r²SCAN ΔSCF run on cubic gallium arsenide, Ru_i, charge +2, atom: As with 4 Ga at 2.49 to 2.50 Å and 1 Ru at 2.80 Å, 2.8 Å from the defect (remark: such values missed their lab check; one k-point can split like atoms by about 0.3 eV) finished: As 3d XPS chemical shift relative to the defect-free host = 0.62 eV, As 3d initial-state CLS vs. defect-free bulk = 0.73 eV, screening contribution to the As 3d binding-energy shift with respect to the pristine crystal = -0.11 eV
one-shot HSE06 on r²SCAN+rVV10 orbitals and geometries run on substrate-free ZrO2 film 8 cation layers thick, cut parallel to the (001) plane of the monoclinic P21/c crystal, clean slab with optimized in-plane lattice vectors, areas as cleaved (remark: not checked against measurements) finished: surface energy σ (mean of both faces) = 1.31 J/m2, energy with respect to the bulk monoclinic (P21/c) phase = 274.6 meV per cation
RPBE run on interstitial C at the asymmetric 52.2° grain boundary (3 -4 0)/(2 -11 10) (Σ75) in bcc Mo, site ranked 102 of 140 from the most stable by a learned potential, 0.67 solute atoms per nm² (remark: not checked against measurements) finished: binding energy relative to the solute's most stable bulk Mo site, negative when bound = -0.42 eV
DFT-r2SCAN run on β-gallium oxide, N_O–C_O center, O site (3 × Ga, 1.84–1.94 Å), q = -1 finished: average Bader charge of 2 Ga atoms 2.3 Å from the defect center (lower-valued of 2 types at that distance) = 1.67 e, q_Bader(Ga) at 2.3 Å from the defect centre (mean of 2 atoms, higher-valued of 2 distinct sets there) = 1.82 e, Bader charge on a single Ga atom at 2.4 Å from the defect centre, the lower of 2 distinct values there = 1.77 e, Bader charge of one Ga atom 2.4 Å from the defect center (higher value of the 2 types at that distance) = 1.92 e, average partial charge from Bader analysis of 4 oxygen atoms 2.7 Å away from the defect center = -1.31 e, average partial charge from Bader analysis of 3 oxygen atoms 3.4 Å away from the defect center = -1.30 e
B2GP-PLYP-D3(BJ)//ωB97X-D3(BJ) run on gas-phase dissociative ionization e⁻ + ZrCl3(OtBu) → ZrCl2(OtBu)⁺ + Cl + 2 e⁻ (remark: not checked against measurements) finished: E_th (thermochemical, 0 K) = 11.94 eV
DFT-r2SCAN run on amorphous InGaZnO4 of low density (4.75 g/cm³), O atom (bonded to 2 In and 1 Zn; 3.01 Å from the defect) at an O vacancy (charge +2; the missing O was bonded to 1 In and 2 Zn; nearest metals In at 2.3 Å, Zn at 2.5 Å, Zn at 2.8 Å, Ga at 3.2 Å and Ga at 3.4 Å) (remark: not checked against measurements; a learned potential made the glass; without the cell's charged background, about 0.2 eV higher per unit of positive charge; with the core hole its sign may differ) finished: initial-state contribution to the O 1s binding energy shift from the average over O atoms in the defect-free film = 0.32 eV, initial-state chemical shift of the O 1s XPS binding energy from the same atom's defect-free value = 1.09 eV
HSE06 (partly with r²SCAN force constants) + T-matrix run on 3C-SiC (space group F-43m), Pb on Si's site, neutral (remark: not checked against measurements; from a small supercell, whose images affect the defect strongly) finished: resonant frequency of phonon–defect scattering = 3.4 THz
HSE06 on r²SCAN+rVV10 geometries run on Mg_Ti–V_O defect complex at the 180° (100) domain wall in tetragonal PbTiO3, pseudomorphic to SrTiO3 in a and b, two-site defect carrying charge 0 at (0.5, 0.5, 0.5) and (0.5, 0, 0.5) in the high-symmetry nonpolar cell, 1 per 65 Å² of DW, motion in the flat-wall approximation (remark: not checked against measurements; may not be converged with the cell's length) finished: migration barrier for the domain-wall step through the defect, easier direction = 0.161 eV, energy barrier for the DW to step through the point defect, hard direction of motion = 0.161 eV, E_a for domain-wall motion past the defect (overall, easy direction) = 0.938 eV, ΔE_barrier for the DW to pass the defect, overall, harder direction = 0.939 eV, ΔE‡ for motion of the undefected domain wall, same area of wall = 0.402 eV
HSE06 on r²SCAN geometries run on amorphous Ga-Zn oxide (Ga:Zn = 1:2), O atom (bonded to 1 Ga and 3 Zn; 3.18 Å from the defect) at interstitial H (charge -1; as a hydroxyl; nearest metals Ga at 2.3 Å, Zn at 2.4 Å, Ga at 2.7 Å, Ga at 2.8 Å and Zn at 2.9 Å) (remark: such values missed their lab check; a learned potential made the glass; metals trap two of the electrons, and in HSE06 such forms are almost never as stable as charge +1; the sign means little, as η is near 1) finished: ¹⁷O quadrupole coupling constant (C_Q) = 3.06 MHz
r²SCAN+rVV10 on rescaled PBEsol geometries run on cubic ruthenium aluminide (RuAl) (space group Pm-3m, cubic), [011]-oriented step edge on the aluminum-terminated (100) face, unreconstructed, one layer high, from the vicinal (3 -1 1) surface with terraces 6.3 Å wide, second lowest-energy edge termination in PBEsol at midway chemical potentials, whose least coordinated atom is Al with 4 neighbours, with 1 more Al atom per period than the crystal and its terraces would have (remark: such dipoles came out smaller than the few measured ones) finished: step dipole per period along the edge (positive values lower the work function) = -0.626 D
rev-vdW-DF2//r²SCAN+rVV10 run on SiI4 adsorbed on fluorinated monoclinic HfO2(-111), with 18.3 F per nm², coverage 0.76 per nm², intact (remark: not checked against measurements; the surface is metastable, as it has a lower form) finished: adsorption energy, defined as E(adsorbate/surface) − E(surface) − E(free adsorbate) = -0.46 eV
DFT-r2SCAN run on amorphous In-Ga oxide (In:Ga = 1:2), O atom (bonded to 3 In; to 2 In and 1 Ga without the defect; 1.81 Å from the defect) at an O vacancy (charge +2; the missing O was bonded to 4 In; nearest metals In at 2.0 Å, In at 2.2 Å, In at 2.5 Å, Ga at 3.2 Å and In at 3.5 Å) (remark: not checked against measurements; a learned potential made the glass; includes a lasting rearrangement of the glass; without the cell's charged background, about 0.2 eV higher per unit of positive charge; with the core hole its sign may differ) finished: initial-state contribution to the O 1s binding energy shift from the average over O atoms in the defect-free film = 0.06 eV, initial-state chemical shift of the O 1s XPS binding energy from the same atom's defect-free value = 0.05 eV
transition-state theory on r²SCAN+rVV10 run on Si(100)-(2×1) with H-Si-Si-H surface dimers (one H per dimer atom), reaction Si-H* + SiCl4 → Si-SiCl3* + HCl, lateral cell area 1.18 nm², under 10 Pa of gas (remark: this method missed its lab check on sticking probabilities; an upper limit; other bonds change too; with estimated vibrations) finished: log₁₀ of the net reaction rate per surface site (s⁻¹) at 150 °C, side reactions ignored = -20.4, log₁₀ of the net reaction rate per surface site (s⁻¹) at 250 °C, side reactions ignored = -16.5, log₁₀ of the net reaction rate per surface site (s⁻¹) at 350 °C, side reactions ignored = -13.7, log₁₀ of the net reaction rate per surface site (s⁻¹) at 450 °C, side reactions ignored = -11.8
B3LYP-D4/C-PCM run on sixth intermediate in the aqueous cleavage of the Si-N bond of Si(NH2)3-NHSiH3 (a cluster model of silicon nitride) by H2SO4, 3 further explicit waters, etchant at 1 mol/L, its parts already together, associative path; at this point: adduct finished: Si–N distance to the leaving group = 1.979 Å
HSE06 ΔSCF run on La-doped HfO2/SiO2 on Si(001), mean line of the regular Si atoms inside the Si in a stack (remark: one small model of the interface) finished: Si 2p BE (vs. Si VBM, calibrated to one measured line) = 99.15 eV
rev-vdW-DF2 run on layer of surface-bound C6H6 on a (110) slab of tetragonal MoSi2 terminated by both Mo and Si atoms, surface cell area 1.25 nm² finished: surface work function at 3.2 adsorbates/nm² = 3.44 eV, Δq_Bader per adsorbate (mean, negative for electron gain) at 3.2 nm⁻² = -0.06 e
PBE0-D3(BJ) run on gaseous [CdBr2]2 finished: dipole moment = 0.01 D, HOMO energy level = -8.18 eV, theoretical HOMO–LUMO gap = 5.59 eV, zero-point energy (ZPE) = 8.7 kJ mol⁻¹, standard molar entropy at 298 K = 473 J/(mol K), calculated harmonic wavenumber of the strongest IR absorption band = 266 cm-1
optB88-vdW//rev-vdW-DF2 run on surface reaction RuOF_ads → RuO_ads + F_ads on Ru(0001) with 5.9 × 10¹⁴ cm⁻² of preadsorbed N, surface cell area 1.02 nm² (remark: this method puts whole depositions too far uphill) finished: reaction energy with each species adsorbed separately = -0.18 eV
DFT-r2SCAN run on Si substituting for Ni at the Σ9 (221)[1-10] symmetric tilt grain boundary in CsCl-type NiAl, 4.06 solute atoms per nm² (remark: a lower structure may exist) finished: min. Si-Ni interatomic distance, d_min = 2.31 Å, min. Si-Al interatomic distance, d_min = 2.53 Å, net atomic charge of the Si solute from Bader analysis = -1.20 e, change in grain boundary normal expansion with respect to the clean boundary = 0.19 Å
DFT-r2SCAN run on amorphous ternary oxide containing gallium and zinc in a mole ratio of 1 to 5, O atom (bonded to 1 Ga and 3 Zn; 3.13 Å from the defect) at interstitial H (charge -1; as a hydroxyl; nearest metals Zn at 2.5 Å, Zn at 2.5 Å, Zn at 2.6 Å, Zn at 2.6 Å and Zn at 3.1 Å) (remark: not checked against measurements; a learned potential made the glass; metals trap two of the electrons, and in HSE06 such forms are almost never as stable as charge +1; includes a lasting rearrangement of the glass; without the cell's charged background, about 0.2 eV higher per unit of positive charge; with the core hole its sign may differ) finished: initial-state contribution to the O 1s binding energy shift from the average over O atoms in the defect-free film = -0.22 eV, initial-state chemical shift of the O 1s XPS binding energy from the same atom's defect-free value = -0.60 eV
DFT-HSE06 run on zinc blende ZnS, V_S, lowest-energy configuration for each charge state (remark: not checked against measurements) finished: shift of the defect formation energy on -1.5% hydrostatic volume change, q = -1, Fermi level pinned at the valence band maximum = -172 meV, shift of the defect formation energy on +1.5% hydrostatic volume change, q = -1, Fermi level pinned at the valence band maximum = 152 meV, strain-induced change in formation energy of the defect in charge state -1 with the Fermi level at the valence band maximum, most favourable orientation, (001) biaxial strain of -2% = -409 meV, strain-induced change in formation energy of the defect in charge state -1 with the Fermi level at the valence band maximum, most favourable orientation, (001) biaxial strain of +2% = -1 meV, formation energy at -1% strain under [110] uniaxial stress relative to the unstrained crystal, charge state -1, energetically most favourable orientation, Fermi level at the valence band maximum = -127 meV, formation energy at +1% strain under [110] uniaxial stress relative to the unstrained crystal, charge state -1, energetically most favourable orientation, Fermi level at the valence band maximum = -5 meV
r²SCAN + spin-orbit coupling run on LiRhIn2 (space group Fm-3m), r2SCAN structure finished: resistivity–mean free path product, constant-λ approximation = 9.57 ×10⁻¹⁶ Ω m²
DFT-r2SCAN run on intact Hf–O bond near the amorphous HfO2/amorphous In2O3 interface, 1.5 Å into the amorphous HfO2 from interface 2, total charge 0, reaction: Hf-O + H2O → Hf-OH + H-O (remark: one path at one site in one model; the bonds that change differ from those named; only H's modes are counted, with one too many at the saddle; not checked against measurements) finished: zero-point vibrational energy (ZPVE) correction to the forward barrier height, with H = 0.008 eV, ZPE correction to the forward barrier (D) = 0.005 eV, ΔZPE‡_rev (H) = -0.004 eV, ΔZPE of the reverse barrier with deuterium = -0.003 eV, zero-point vibrational energy (ZPVE) correction to the energy of reaction, with H = 0.012 eV, ΔZPE of reaction for D = 0.009 eV
DFT (LDA) run on polar Pca2₁ phase of Hf0.5Zr0.5O2 with 6.25 cat.% Sc and compensating vacancies on 1.56% of O sites, film orientation (111), biaxial strain +3%, one Hf15Zr15Sc2O63 SQS, switching path: uniform, polar ↔ spacer layer swap (remark: not checked against measurements) finished: end-point energy difference of the switching path (final minus initial) at fixed dopant arrangement = 2.0 meV per formula unit, half of the polarisation reversal 2P_s along the c-axis = 42.8 μC/cm2
rev-vdW-DF2 run on NHNH adsorbed on Cu(111) (remark: this method missed its lab check) finished: energy of adsorption (negative = exothermic) = -0.96 eV, E_f (vs. NH3(g), H2(g)) = 2.29 eV
rev-vdW-DF2 run on palladosilicide (palladium silicide) finished: cell volume per atom = 14.2 Å^3/atom [observed: volume 13.94 Å³/atom (diffraction)]
LAK on r²SCAN geometries run on In-Ga-Zn oxide (amorphous, 1:3:2 metal atomic ratio), Zn atom (neighbours O at 2.01, 2.02, 2.09 and 2.10 Å; H at 1.94 Å; nearest metal Ga at 2.89 Å; 1.94 Å from the defect) at interstitial H (charge 0; as H on metal; nearest metals Zn at 1.9 Å, In at 2.2 Å, Ga at 2.2 Å, Ga at 3.1 Å and Ga at 3.3 Å) (remark: a learned potential made the glass; the structure isn't a minimum in HSE06; the isotropic part lacks core polarization; this form is never the stable one in HSE06) finished: isotropic HFCC of ⁶⁷Zn = -17.3 MHz, ⁶⁷Zn HFC tensor principal value of least magnitude = -9.4 MHz, principal ⁶⁷Zn hyperfine coupling constant of intermediate magnitude = -19.9 MHz, largest-magnitude principal value of the ⁶⁷Zn hyperfine tensor = -22.5 MHz
DFT-r2SCAN run on N_O in amorphous In-Ga-Zn-O (In:Ga:Zn = 1:2:1), at an O site originally bonded to Ga at 1.84 Å, Zn at 1.88 Å, Ga at 1.88 Å (remark: a learned potential made the glass; not checked against measurements, and a related check on crystals missed; one site in one model; may include the glass's own relaxation) finished: (1-/1+) level relative to the valence band maximum = 1.35 eV
r²SCAN+rVV10 run on a-Si3N4 with an areal density of 4.3 per nm² for NH2 and 4.3 per nm² for NH, tricarbonyl(trimethylenemethane)ruthenium adsorbed on a full inhibitor layer of butanoic acid (bound by nPrCOOH + NH2* → C4H7O2* + NH3; 4.3 per nm²), 1.16 nm² supercell (remark: one patch of a glass that a learned potential made; the slab has a lower form) finished: closest H···H contact between the adsorbed molecule and the inhibitor layer = 2.02 Å, vertical distance of the precursor's Ru above the undisturbed layer's highest heavy atom = 0.9 Å, total Bader charge of the adsorbed molecule = 0.00 e
ωB97M-V//r²SCAN+rVV10 run on fluorine-functionalized amorphous SiO2 at a coverage of 4.1 F/nm², reaction RuO4 → RuO4 (which only trades O with the surface, and is left with no bond to it), 1.45 nm² supercell (remark: r2SCAN+rVV10 missed its lab check on barriers; its electronic state is in doubt; one patch of a glass that a learned potential made; the slab has a lower form) finished: activation energy from the adsorbed state = 2.47 eV, TS energy relative to separated reactants = 1.97 eV
B2GP-PLYP-D3(BJ)//ωB97X-D3(BJ) run on gas-phase ion-pair formation e⁻ + GaMeF2 → GaMeF⁺ + F⁻ + e⁻ (remark: not checked against measurements) finished: E_th (thermochemical, 0 K) = 9.40 eV
PBEsol on HSE06 geometries run on monoclinic HZO (HfZrO4) (space group Pc, monoclinic), V_O–C_O center, polar orthorhombic phase, Hf and Zr in alternate (001) planes, charge -1, spin 1/2, on the O site with 1 Hf and 2 Zr at a mean 2.11 Å and the O site with 2 Hf and 2 Zr at a mean 2.19 Å, about C1 symmetry, nucleus: Zr with 6 O at 2.11 to 2.23 Å, with the most spin (remark: this charge is never the stable one; the isotropic part lacks core polarization) finished: ⁹¹Zr anisotropic hyperfine coupling constant b (A∥ = a + 2b) = -16.6 MHz